Calculated properties

According to r2SCAN meta-GGA, a two-dimensional structure of MoAsF in R3m (1L) (remark: doubtful) has an ionization potential (IP) of 5.97 eV. According to r2SCAN meta-GGA, an Os_Ru center in LiRuN in P63mc (at a (0001) biaxial strain of +1.6% (ordered structure's axes), site fraction 1/8) (remark: doubtful: it includes the strain energy of another functional's geometry) has a substitution energy E_sub of 0.69 eV. According to r2SCAN meta-GGA, WMoC in P21212 has an E_form of -0.12 eV/atom. According to DFT-LDA, CoC2N2S2 in C2/m has a maximum local spin moment of 0.771 Bohr magnetons. In experiments on it, the ordered moment is 3.018 μB (for Co, 1.5 K, powder neutron diffraction). According to SevenNet-0+D3(BJ) (machine-learned potential), ordered Cd0.5Zn0.5Se in P3m1 has a cell volume per atom of 25.6 Å3/atom. According to DFT-LDA, a two-dimensional structure of VSnSe4 in P2/m (1L) has a net magnetic moment μ of 0.14 μB/atom. At the HSE06@PBE level, the (11-20) surface of SnGeSeTe in R3m (8.4 Å film) shows a calculated energy band gap of 1.22 eV. At the GGA-PBEsol level, a (10-10)-oriented surface of Zr3CN2 in P-3m1 (slab thickness = 11.3 Å) shows an E_surf of 2.95 J/m². At the GGA-PBE level, a (100)-oriented surface of ferroelectric orthorhombic zirconium dioxide (slab thickness = 10.5 Å) shows an ionization potential (IP) of 7.29 eV. According to GGA-PBE, EuGe2 (europium digermanide) in P6/mmm has a cell volume per atom of 23.6 Å3/atom. According to rSCAN, a (010)-oriented surface of ordered Cd0.75Zn0.25Se0.5Te0.5 in Cm (slab thickness = 8.9 Å) has an electron affinity (EA) of 4.04 eV. At the GGA-PBEsol level, ordered Ga0.8Al0.2P0.4As0.6 in Cm shows a me* of 0.08 mₑ. At the PET-OMat-S (machine-learned potential) level, a neutral C-on-Si antisite in SnSiC2 in P-4m2 (32-atom cell, from the pure elements) shows a ΔEf of 4.55 eV. At the GGA-PBE level, a (10-10)-oriented surface of wurtzite boron phosphide (slab thickness = 11.1 Å) shows an ionization potential (IP) of 5.03 eV. At the GGA-PBEsol level, ordered Ge0.75Si0.25O2 in P2/m shows a cell volume per atom of 9.1 Å3/atom. According to r2SCAN meta-GGA, ordered WAsI0.75Br0.25 in Pm has an average DOS within approximately ±0.4 eV of the Fermi level of 0.427 states/eV per atom. At the PBE+rVV10L level, a two-dimensional structure of W2MoTe3Se3 (remark: doubtful) shows an electron affinity (EA) of 3.70 eV. According to GGA-PBEsol, a (100)-oriented surface of MnP-type nickel monosilicide in Pnma (slab thickness = 7.7 Å) has an average nearest-neighbor distance of 2.263 Å, a separation of the film's two opposite outermost atomic planes of 6.676 Å and a shortest interatomic distance d_min of 2.226 Å. According to HSE06 hybrid DFT, a (11-20)-oriented surface of ordered Hg0.4Zn0.6S0.8Se0.2 in R3m (slab thickness = 7.9 Å) has a calculated energy band gap of 2.33 eV. At the PET-OMAD-S (machine-learned potential) level, Hf3CN2 in P6322 (remark: without LO-TO splitting) shows a maximum zone-center phonon frequency (no LO-TO splitting) of 691 cm-1. At the r2SCAN meta-GGA level, a neutral P vacancy (site 1 of 2) in In5P3As2 in Cm (30-atom cell) (remark: doubtful: the moment doesn't fit the electron count, so bands are partly filled on this k-mesh) shows a total spin moment per cell of 0.885 Bohr magnetons and a maximum local spin moment of 0.100 Bohr magnetons. According to MACE-MPA-0 (machine-learned potential), Hf2GeSiO8 in C2/m has a Voigt–Reuss–Hill shear modulus of 115.7 GPa, a VRH-averaged elastic modulus E of 293.8 GPa, a highest zone-center phonon frequency of the computed cell of 801.8 cm-1, a Poisson's ratio (Voigt–Reuss–Hill average) of 0.270, a longitudinal wave speed cL in a polycrystal of 6.952 km/s and a polycrystalline shear wave velocity of 3.903 km/s. At the GGA-PBEsol level, a slab model of the (10-10) surface of Ti2Ga (t ≈ 8 Å, outermost Ga atoms replaced with Tl) shows an average DOS within approximately ±0.2 eV of the Fermi level of 1.334 states/eV per atom. According to r2SCAN meta-GGA, Sc substituting for V in rock-salt VC in Fm-3m (1 in 16) has an a of 4.176 Å, an average of the 6 shortest interatomic distances from the doping site of 2.158 Å and a ΔV/V (per-atom volumes) of 1.992 %.